Calculated properties

Within HSEsol, Ru2VSi in Fm-3m is found to have a spin moment of V of 1.03 μB.
In experiments on GaCl3 (C2/m), the formation enthalpy is -1.36 eV/atom (298 K, thermochemical tables). GaCl3 in C2/m was studied in vdW-DF-cx, where its formation energy equals -1.22 eV/atom.
In experiments on TlS (α-NaFeO2 type, R-3m), the optical gap is 1.0 eV (normal conditions, approximate, optical absorption). TlSe-type thallium monosulfide (using the r2SCAN-rVV10 relaxed structure) was studied in r²SCAN0, where its calculated least direct gap equals 2.38 eV.
CeRhIn₅ in P4/mmm was studied in PBE+D3, where its formation energy equals -0.44 eV/atom.
Experimentally, YTiO3 (Pnma) has a saturation moment per atom of 0.168 μB (orthorhombic GdFeO3-type perovskite, single crystal, 5 K, SQUID magnetometry). GdFeO3-type YTiO₃ was studied in MS2, where its magnetic moment equals 0.20 μB/atom.
As measured, HgIn2Se4 (I-4) has a = 5.764, c = 11.8 Å (defect chalcopyrite, 298 K). HgIn2Se4 in I-4 was studied in AM05, where its lattice constant a equals 5.917 Å and its lattice constant c equals 11.641 Å.
As measured, Ho (P63/mmc) has a volume of 31.12 Å³/atom (diffraction). hcp holmium was studied in LAK, where its volume equals 33.4 Å³/atom.
In the lab, TiRu (Pm-3m) shows a volume of 14.47 Å³/atom (diffraction). Within r²SCAN+D3, B2 TiRu is found to have a volume of 14.2 Å³/atom.
Experiment gives Zn3P2S8 (P-4n2) a volume of 21.31 Å³/atom (diffraction). Zn₃P₂S₈ in P-4n2 was studied in PBE+D3, where its volume equals 20.8 Å³/atom.
Ca4GdO(BO3)3 in Cm was studied in PBEsol, where its calculated least direct gap equals 3.57 eV.
When V5Ge3 (I4/mcm) is measured, the formation enthalpy is -331.8 kJ/mol, or -0.4299 eV/atom (tetragonal, 298 K). Within OFR2, V₅Ge₃ in I4/mcm is found to have a formation energy of -0.39 eV/atom.
As measured, FeB (Pnma) has a = 5.51, b = 2.95, c = 4.06 Å (powder, room-temperature XRD, on the paper's own axes). β-iron monoboride was studied in HSE06+D3, where its lattice constant a equals 5.565 Å, its lattice constant b equals 2.937 Å and its lattice constant c equals 4.169 Å.
Experimentally, AgBiP2S6 (P-1) has a = 6.383, b = 7.144, c = 9.537 Å (single crystal, 298 K, single-crystal X-ray diffraction, on the paper's own axes). Within PBE, AgBiP₂S₆ in P-1 (remark: it relaxed far from the starting structure) is found to have a lattice constant a of 6.521 Å, a lattice constant b of 7.646 Å, a lattice constant c of 10.076 Å, a cell angle α of 96.45 degrees, a cell angle β of 89.50 degrees and a cell angle γ of 97.32 degrees.
In the lab, CaZn2P2 (P-3m1) shows a = 4.038, c = 6.836 Å (trigonal P-3m1 Zintl phase, powder X-ray diffraction refinement). CaZn2P2 in P-3m1 was studied in HSE06, where its lattice constant a equals 4.038 Å and its lattice constant c equals 6.824 Å.
When CsSnI3 (Pnma) is measured, a = 10.35, b = 4.763, c = 17.684 Å (300 K, diffraction, on the paper's own axes). yellow-phase caesium tin iodide in Pnma was studied in vdW-DF2, where its lattice constant a equals 10.802 Å, its lattice constant b equals 4.942 Å and its lattice constant c equals 18.257 Å.
scheelite-type lead(II) tungstate was studied in r²SCAN+rVV10, where its isotropic shear modulus equals 27.7 GPa, its isotropic Young's modulus equals 74.6 GPa, its isotropic Poisson's ratio equals 0.346, its elastic constant C11 equals 122 GPa, its elastic constant C12 equals 78.3 GPa and its elastic constant C13 equals 57.4 GPa.